Simulation summary

rVV10 predicts that a sheet of CoO8Cl2 (R-3) (1 layer) has an ionization energy of 7.41 eV.
r2SCAN+rVV10 gives the (010) orthorhombic AlCo2Zr2 surface (Immm, orthorhombic) (film 13.0 angstroms in thickness) a surface energy per unit area of 2.43 J m-2.
GGA-PBEsol predicts that trigonal F6SrZn2 (P-31m, trigonal) has an E_form of -2.85 eV/atom.
N12 predicts that tetragonal GeRh4TiZn2 (P4/mmm, tetragonal) has an electronic density of states near the Fermi level (within about 0.4 eV) of 0.359 states/eV per atom.
r²SCAN predicts that the (110) tetragonal ordered Mg0.75Zn0.25Au surface (P4/mmm, tetragonal) (film 4.6 angstroms in thickness) has a surface energy per unit area of 0.88 J m-2.
GGA-PBEsol predicts that the (010) monoclinic AuBaS3Sc surface (P21/m, monoclinic) (film 9.8 angstroms in thickness) has a calculated band gap E_g of 1.10 eV.
r²SCAN predicts that the (100) surface of LaMnFeSi2 (I-4m2) (4.0 Å film) has a calculated band gap E_g of 0.00 eV.
GGA-PBEsol predicts that a (110) film of RuCuZn2 (about 8 Å thick, with Ag for the outermost Cu) has an electronic density of states near the Fermi level (within about 0.2 eV) of 0.522 states/eV per atom.
GGA-PBEsol predicts that orthorhombic PtTa2W (Ama2, orthorhombic) has an E_form of -0.29 eV/atom.
GGA-PBEsol gives tellurium incorporated on the sulfur sublattice (TeS) (site 5 of 5) in orthorhombic ordered Mg0.4Cd0.4Zn0.2S (Imm2, orthorhombic) (sublattice concentration 1/15) a substitutional energy of 1.18 eV.
r²SCAN predicts that the (100) orthorhombic AsBa2BiCd surface (Cmc21, orthorhombic) (film 7.1 angstroms in thickness) has an ionization energy of 3.50 eV.
r2SCAN+D3(BJ) predicts that a sheet of PtTe2 (P63mc) (1 layer) has a cleavage energy E_cl of 0.47 J m-2.
Measurements on AsNaSr (P-62m) find a volume of 27.04 Å³/atom (diffraction). GGA-PBEsol predicts that cubic AsNaSr (F-43m, cubic) has a volume per atom of 30.3 Å³/atom.
r²SCAN gives Mn2Fe3 (C2/m) an electronic density of states near the Fermi level (within about 0.2 eV) of 0.963 states/eV per atom, a spin polarization P close to the Fermi level of 56.77 % and a maximum local spin moment of 2.427 Bohr magnetons.
r²SCAN predicts that a neutral Zn vacancy (next to 3 S and 1 Se) in Hg2Zn2S3Se (Pm) (32-atom cell) has a calculated largest eigenvalue gap in the neighborhood of the Fermi level of 0.889 eV and a calculated highest occupied to lowest unoccupied eigenvalue gap of 0.000 eV.
GGA-PBEsol predicts that monoclinic Fe2Mn2Ni5Pt4 (Cm, monoclinic) has a calculated band gap E_g of 0.00 eV.
GGA-PBEsol gives monoclinic Rb2S4Sn2Sr (C2/m, monoclinic) a hole effective mass (harmonic mean over directions) of 0.501 m_e.
GGA-PBEsol gives the neutral boron vacancy (VB) in tetragonal B2FeNb2 (P4/mbm, tetragonal) (simulation box of 30 atoms) an electronic density of states near the Fermi level (within about 0.4 eV) of 0.576 states/eV per atom, a spin polarization P close to the Fermi level of 32.45 %, a total spin moment m_s of the cell of 8.106 Bohr magnetons and a maximum local spin moment of 1.558 Bohr magnetons.
r2SCAN+rVV10 gives neutral ruthenium on the aluminum site (RuAl) (next to 4 Rh and 4 Ru) in tetragonal Al6CoRh3Ru2 (I4/mmm, tetragonal) (simulation box of 24 atoms) (remark: doubtful) a total spin moment m_s of the cell of 2.721 Bohr magnetons.
PBEsol+SOC predicts that cubic Fe4MnSc (F-43m, cubic) has an electronic density of states near the Fermi level (within about 0.4 eV) of 1.156 states/eV per atom, a maximum local spin moment of 3.440 Bohr magnetons and a maximum absolute local orbital moment of 0.038 Bohr magnetons.
HSE predicts that orthorhombic Cu2GeS2Se (Imm2, orthorhombic) (remark: doubtful) has a calculated min. direct gap of 0.692 eV.
r2SCAN+SOC gives Sb substituting for Si in Ta2Co3Si (P63/mmc) (1 in 6) (remark: doubtful: it includes the strain energy of another functional's geometry) a substitutional energy of 2.17 eV.
MACE-MPA-0 (machine-learned potential) predicts that tetragonal Cu2O4Y (I41/a, tetragonal) has an E_form of -1.81 eV/atom.
r2SCAN+rVV10 gives vanadium incorporated on the strontium sublattice in tetragonal strontium titanate (I4/mcm, tetragonal) (sublattice concentration 1/8) a total spin moment m_s of the cell of 3 Bohr magnetons.
optB86b-vdW predicts that boron incorporated on the nitrogen sublattice (B_N) (next to 3 Ti and 3 Zr) in rhombohedral ordered Zr0.5Ti0.5VN2 (R-3m, rhombohedral) (x_B = 12.5%) has an electronic density of states near the Fermi level (within about 0.4 eV) of 0.623 states/eV per atom.
r²SCAN gives the neutral nitrogen vacancy (VN) (next to 3 Sc and 3 Y) in trigonal N2ScY (P-3m1, trigonal) (simulation box of 48 atoms) (remark: doubtful) a total spin moment m_s of the cell of 0.000 Bohr magnetons and a maximum local spin moment of 0.000 Bohr magnetons.
PET-OMat-S (machine-learned potential) predicts that trigonal Ag2IrY3 (P-3m1, trigonal) has an elastic stiffness c44 of 31.61 GPa, a polycrystalline Poisson's ratio ν (Hill average) of 0.329, an aggregate compressional wave velocity V_P of 3.905 km/s, a speed of sound (shear waves, polycrystal) of 1.974 km/s and a Debye temperature from elastic constants of 233.2 K.
GGA-PBEsol gives the (010) surface of Sr2NiGe2 (C2/m) (8.6 Å film) an electronic density of states near the Fermi level (within about 0.2 eV) of 0.576 states/eV per atom.
r2SCAN+rVV10 predicts that the (100) orthorhombic RhTa surface (Pmma, orthorhombic) (film 20.4 angstroms in thickness) has a work function of 4.52 eV.
GGA-PBEsol predicts that the (010) orthorhombic AlAuPr surface (Pnma, orthorhombic) (film 4.5 angstroms in thickness) has an electronic density of states near the Fermi level (within about 0.2 eV) of 2.904 states/eV per atom, a spin polarization P close to the Fermi level of 77.12 % and a maximum local spin moment of 2.342 Bohr magnetons.
BEEF-vdW predicts that copper incorporated on the chromium sublattice (CuCr) in orthorhombic CrMgPd6 (Pmmm, orthorhombic) (sublattice concentration 1/4) has an electronic density of states near the Fermi level (within about 0.4 eV) of 1.092 states/eV per atom, a spin polarization P close to the Fermi level of 12.21 %, a total spin moment m_s of the cell of 2.455 Bohr magnetons and a maximum local spin moment of 2.980 Bohr magnetons.
r2SCAN+rVV10 predicts that sulfur incorporated on the selenium sublattice (SSe) (next to 3 Cr and 1 Mn) in rhombohedral AlCr3Mn2Se8 (R-3m, rhombohedral) (sublattice concentration 1/16) has a total spin moment m_s of the cell of 38 Bohr magnetons and a maximum local spin moment of 4.351 Bohr magnetons.